compound  symmetry  system  lab value  functional  result
Ge$_{5}$SrTe$_{6}$  C2/m, no. 12  -  -  HSE06 hybrid DFT  calculated minimum vertical band gap 1.204 eV
urea (CH$_{4}$N$_{2}$O)  P$\bar{4}$2$_{1}$m, no. 113  pressure: 1 GPa  CH4N2O (P-421m) at ambient pressure: optical gap = 6.18 eV (optical data)  HSE06+D3  calculated minimum vertical band gap 6.778 eV; hole conductivity effective mass (directional harmonic mean) 4.545 m_0
O$_{6}$ScY$_{3}$  R$\bar{3}$, no. 148  pressure: 8 GPa  -  HSE06 hybrid DFT  calculated minimum vertical band gap 6.473 eV
Hg$_{6}$Mg$_{2}$S$_{5}$Se$_{3}$  P3m1, no. 156  -  -  TPSSh  calculated minimum vertical band gap 0.295 eV
Cd$_{2}$F$_{6}$Sr  C2/m, no. 12  -  -  r2SCAN meta-GGA  calculated minimum vertical band gap 4.682 eV
Hg$_{3}$PbSSe$_{3}$  P3m1, no. 156  -  -  MS0  calculated minimum vertical band gap 0.201 eV
HfO$_{6}$Pb$_{2}$Zr  Fm$\bar{3}$m, no. 225  -  -  HSE06 hybrid DFT  calculated minimum vertical band gap 3.489 eV; hole conductivity effective mass (directional harmonic mean) 0.475 m_0
C$_{4}$H$_{7}$I$_{2}$NS$_{2}$  Cc, no. 9  under uniaxial strain of +0.8% in the [010] direction  -  DSH+SOC  calculated minimum vertical band gap 4.112 eV